Calculated properties

tetragonal Fe8Ag (I4/mmm, tetragonal), under biaxial strain of -2.4% in the (001) plane
functional: PBEsol+DMFT
computed energy band gap: 0.00 eV

Si7C5Ge2 (R3m), at 1 GPa
functional: DFT-HSE06
computed energy band gap: 0.00 eV

cubic Ti4Co3IrP4 (P-43m, cubic), at the lattice parameters of Ti4Co3IrAs4
functional: evGW0@r2SCAN
computed energy band gap: 1.49 eV

orthorhombic Ti2VMoSe8 (Pmm2, orthorhombic)
functional: rev-vdW-DF2
computed energy band gap: 0.00 eV

monoclinic CoPtAuAgSn4 (Cm, monoclinic), at the lattice parameters of CoNiAuAgSn4
functional: DFT-HSE06
computed energy band gap: 0.00 eV

hexagonal CaMg6La (P-6m2, hexagonal)
functional: PBEsol+U
computed energy band gap: 0.00 eV

NbW2Mo8 (C2/m), +2.4% biaxial strain in the (001) plane, other dimensions held
functional: DFT-PBEsol
computed energy band gap: 0.00 eV

tetragonal Nb5Mo3 (P4/mmm, tetragonal), at p = 20 GPa
functional: SCAN
computed energy band gap: 0.00 eV

rhombohedral WRuCoAl9 (R3, rhombohedral)
functional: SOGGA
computed energy band gap: 0.00 eV

BaCaCu8P4 (C2/m), +1.5% biaxial strain in the (100) plane
functional: DFT-r2SCAN
computed energy band gap: 0.00 eV

MgAlNO (Pmc21)
functional: DFT-HSE06
computed energy band gap: 4.23 eV

monoclinic TlNbOBr4 (C2, monoclinic)
functional: SCAN
computed energy band gap: 1.36 eV

monoclinic GeFBr (P2_1/m, monoclinic)
functional: DFT-HSE06
computed energy band gap: 3.23 eV

tetragonal LaCo2B2 (I4/mmm, tetragonal), +1.5% uniaxial deformation along [001]
functional: DFT-r2SCAN
computed energy band gap: 0.00 eV
experiment: unstrained LaCo2B2 (I4/mmm): band gap = 0 eV (metallic, no gap)

monoclinic PbGeGa2F10 (C2, monoclinic)
functional: DFT-HSE06
computed energy band gap: 5.26 eV

monoclinic In4TeS3 (C2/m, monoclinic), Cm ordered phase, 50% dissimilar pairs
functional: B3LYP
computed energy band gap: 2.01 eV

trigonal InAl5As4P2 (P3m1, trigonal)
functional: PBE0
computed energy band gap: 2.92 eV

monoclinic Ga2PAs (Cm, monoclinic), under biaxial strain of +2% in the (010) plane
functional: HISS
computed energy band gap: 1.99 eV
experiment: unstrained GaP0.5As0.5 (alloy, F-43m): band gap = 2.05 eV

triclinic C4H6N4O3S2 (P-1, triclinic)
functional: HSE06+D3
computed energy band gap: 4.52 eV

hexagonal LaCo (P6_3/mmc, hexagonal), under biaxial strain of -1% in the (0001) plane
functional: HLE17
computed energy band gap: 0.00 eV

tetragonal MnCo2InN (P4/mmm, tetragonal)
functional: DFT-HSE06
computed energy band gap: 0.00 eV

Mg2Y2Rh4SnSi3 (C2/m)
functional: HISS
computed energy band gap: 0.00 eV

tetragonal Ga8P7Sb (I-42m, tetragonal), under biaxial strain of +1.6% in the (001) plane
functional: DFT (LDA)
computed energy band gap: 0.98 eV

Cu3AgTiTe4 (I222)
functional: TASK
computed energy band gap: 1.27 eV